- zircon-type holmium vanadate: BLYP (remark: 4f levels left out) calculated smallest direct gap 2.84 eV [experiment: band gap 3.79 eV (optical absorption)]
- kesterite-type copper zinc tin sulphide: PBE+D3 calculated smallest direct gap 0.16 eV
- bixbyite-type dithallium trioxide: PBE0 lattice parameter along the a axis 10.539 Å [experiment: a = 10.59 Å (D5_3 (bixbyite type), diffraction)]
- PtSe2 (platinum(IV) selenide) in P-3m1, No. 164: HSE06 (remark: it relaxed far from the starting structure) calculated smallest direct gap 1.78 eV
- CrBr3 (chromic bromide) in R-3, No. 148: r²SCAN+U+rVV10 average volume per atom 26.6 A^3/atom [experiment: volume 25.74 Å³/atom (diffraction)]
- K2Si2O5 (dipotassium disilicate) in Cc, No. 9: PET-OMat (a learned potential that was trained on PBE), at its own relaxed structure and not DFT's formation energy -2.52 eV atom⁻¹ [experiment: formation enthalpy -2508.7 kJ/mol (monoclinic, 298 K)]
- BaLa2In2Se7 in Pbam, No. 55: r2SCAN lattice parameter along the a axis 12.228 Å, lattice parameter b 13.060 Å, c 4.225 Å
- Cd2SnO4 in Pbam: vdW-DF-cx formation energy -1.44 eV atom⁻¹
- rock-salt vanadium(II) oxide: PBE+D3 average volume per atom 8.9 A^3/atom [experiment: volume 8.57 Å³/atom (diffraction)]
- RhSi in P21/c: r2SCAN lattice parameter along the a axis 4.563 Å, lattice parameter b 4.567 Å, c 5.584 Å, β 114.92 degrees [experiment: a = 4.589, b = 4.573, c = 5.524 Å (powder, on the paper's own axes)]
- SrCu2O2 in I41/amd, No. 141: revTPSS average volume per atom 14.4 A^3/atom
- pseudo-hollandite TlCr5Se8: revPBE+D3 (remark: D3 may have made this false) spin moment per Cr atom 2.73 μ_B